crystal & symmetry & lab value & functional & volume [Å³ per atom] \\
\hline
Au2InAl3 & R-3m, rhombohedral & - & r²SCAN & 19 \\
Ca11Al14O32 & C2, monoclinic & - & r²SCAN & 15 \\
Ta2Re4Fe6Os & R-3m, rhombohedral & - & r²SCAN & 13 \\
RuPt & P4/mmm, tetragonal & - & r²SCAN & 14 \\
Ag2ZnSnS4 & I-42m & - & r²SCAN & 23 \\
Ag2PbO2 & C2/c, monoclinic & volume = 17.34 Å³/atom (diffraction) & r²SCAN & 18 \\
MgAlBO4 & Pc & MgAlBO4 (Pnma): volume = 8.66 Å³/atom (diffraction) & r²SCAN & 9 \\
Hf2GaC & R-3m & - & r²SCAN & 16 \\
MgFe2O4 & Imma & MgFe2O4 (P4122): volume = 9.98 Å³/atom (diffraction) & r²SCAN & 10 \\
(NO2)PF6 & Cmmm & - & HSE06+D3 & 12 \\
KTi2As2O & I4/mcm, tetragonal & - & r²SCAN & 20 \\
RbBaHf6N9 & P312, trigonal & - & r²SCAN & 15 \\
BaAg3ZnTa3O12 & R-3, rhombohedral & - & r²SCAN & 12 \\
AlZr3Ge2Te3 & P3m1, trigonal & - & r2SCAN+rVV10 & 25 \\
Ni2GeSi & Pmmn, orthorhombic & - & r²SCAN & 12 \\
WB2S4 & P-6m2, hexagonal & - & HSE06+D3 & 15 \\
NaTi2Ta2N5 & C2/m, monoclinic & - & GGA-PBEsol & 10 \\
NaMoO3 & Pnma & - & r²SCAN & 11 \\
KBa7V4O16TeI & P1, triclinic & - & r²SCAN & 21 \\
Mg2TeS & Pnma, orthorhombic & - & r²SCAN & 28 \\
Ti2TaIr3 & Pmma, orthorhombic & - & r²SCAN & 15 \\
SrPb2Cd2S3F4 & C2, monoclinic & - & r²SCAN & 21 \\
Sc3TaC3 & I4132, cubic & - & r2SCAN+rVV10 & 14 \\
PtGaGe & P3m1, trigonal & - & r²SCAN & 18 \\
hexagonal CuFeO2 & - & volume = 11.42 Å³/atom (diffraction) & r²SCAN & 11 \\
SmSn2O3Cl & P4/nmm & - & r2SCAN+rVV10 & 17 \\
ilmenite CdSnO3 & R-3 & - & HSE & 13 \\
Nb2O5 & P41212, tetragonal & Nb2O5 (C2/c): volume = 11.91 Å³/atom (diffraction) & r²SCAN & 14 \\
Lu12Zr10GeSiO42 & Cm, monoclinic & - & r²SCAN & 15 \\
BeTe & Pnnm & - & r2SCAN+rVV10 & 24 \\
SrPd2Ge2 & I4/mmm, tetragonal & - & r²SCAN & 20 \\
LiAgAu2Ti2O6 & Ama2, orthorhombic & - & r²SCAN & 12 \\